## As2CaCePd2 (Pmma)
PBEsol results
highest spin moment of any atom: 0.238 μ_B
DOS within ~0.4 eV of E_F: 2.139 states/eV per atom
spin polarization around the Fermi energy: 13.22 %

## Cr2LuO8Y (I-4m2), spins ferromagnetic
HSE06 results
highest spin moment of any atom: 0.999 μ_B

## Co2MnTa (P4/mmm), spins up-up-down
LDA results
highest spin moment of any atom: 1.389 μ_B

## La2NiO12Sr2W2 (R-3m), at 5 GPa
r²SCAN results
highest spin moment of any atom: 1.638 μ_B
measured: La2NiO12Sr2W2 (R-3) at ambient pressure: ordered moment = 1.84 μB (for Ni, 1.7 K, neutron powder diffraction)